Simulation summary

When In3PAsSb (P3m1) is calculated with DFT-PBEsol, the lattice constant a is 4.356 Å and the lattice constant c is 10.71 Å.
Experiment gives GeAsSe (Pnna) a = 5.062, b = 10.117, c = 11.687 Å (diffraction, on the paper's own axes) and a density of 5.03 g/cm³ (X-ray density, X-ray diffraction). We ran PBE+D3(BJ) on GeAsSe (Pnna) and found that its lattice constant a is 5.113 Å, its lattice constant b is 10.19 Å, its lattice constant c is 11.48 Å, its density is 5.030 g/cm³, its mean distance to the nearest neighbour is 2.415 Å and its mean spacing of the layers is 5.740 Å.
When W2MoSi6 (C222) is calculated with DFT-PBE, the lattice constant a is 4.613 Å, the lattice constant b is 7.998 Å and the lattice constant c is 6.632 Å.
We ran DFT-PBEsol on a substitutional sulfur impurity at the phosphorus site in Ga3PAs2 (Imm2) (1 in 5) and found that its lattice constant a is 3.984 Å, its lattice constant b is 11.86 Å, its lattice constant c is 5.594 Å, its mean distance from the doped site to its 4 nearest neighbours is 2.455 Å and its change in volume per atom is 1.258 %.
We ran DFT-PBEsol on a substitutional vanadium impurity at the titanium site (next to 6 N) in Ti2Nb2CN3 (Pmmm) (1 in 8) and found that its lattice constant a is 3.059 Å, its lattice constant b is 4.295 Å, its lattice constant c is 6.133 Å, its mean distance from the doped site to its 6 nearest neighbours is 2.151 Å and its change in volume per atom is -0.366 %.
We ran DFT-PBEsol on LaAgTa2O7 (I-4m2) and found that its lattice constant a is 3.880 Å and its lattice constant c is 21.18 Å.
We ran DFT-PBE on ordered Cd0.5Mg0.5O (P3m1) and found that its lattice constant a is 3.438 Å and its lattice constant c is 5.683 Å.
We ran DFT-PBEsol on Cs5RbCl6 (P-3m1) and found that its lattice constant a is 4.832 Å and its lattice constant c is 23.72 Å.